Simulation summary

compound, space group, system, theory, remark, result, measured
hexagonal manganese telluride, P6₃/mmc, -, GGA-PBEsol, not the ground state, electronic density of states near the Fermi level (within about 0.4 eV) 0.927 states/eV per atom; spin polarization P close to the Fermi level -32.83 %; max. atomic spin moment ms 3.611 μ_B, "ordered moment 4.62 μB (for Mn, at 2 K, by neutron diffraction, on a single crystal)"
monoclinic ordered NbWS₂.₅Te₀.₅Se, Pm, -, GFN1-xTB (tight binding), doubtful: it relaxed to a cell whose proportions differ from the given one's by over 8%, electronic density of states near the Fermi level (within about 0.4 eV) 0.459 states/eV per atom; polycrystalline shear modulus in the Voigt-Reuss-Hill approximation 36.25 GPa; Hill-averaged Young's modulus 92.00 GPa; largest normal-mode wavenumber at the simulation cell's Brillouin-zone center 425.3 cm^-1; Hill-averaged Poisson ratio 0.269, -
HfTiO4, P21212, -, PBE+U, -, calculated direct band gap 3.254 eV, -
trigonal ordered In₀.₅Ga₀.₅Sb, P3m1, -, GGA-PBE, -, calculated E_LUMO − E_HOMO 0.000 eV, -
monoclinic bismuth arsenide, C2/m, "(100) facet, 7.2 Å thick", GGA-PBE, -, electronic density of states near the Fermi level (within about 0.2 eV) 0.229 states/eV per atom, -
rhombohedral ordered In₀.₅Ga₀.₅Se₀.₅Te₀.₅, R3m, "(0001) biaxial strain ε∥ = -2.4%, ordered-cell indexing", PBE+D3(BJ), -, a 3.962 Å; cell parameter along the c axis 25.19 Å, -
rhombohedral ScZnInO₄, R3m, "(112̄0) facet, 5.1 Å thick", GGA-PBEsol, -, mean NN distance 1.963 Å; vertical distance between the film's topmost and bottommost nuclei 3.521 Å; separation of the closest pair of atoms 1.885 Å, -
tetragonal ordered Mg₀.₅Cd₀.₅F₂, P4/mmm, -, LDA, -, V/N 11.2 Å³ per atom, -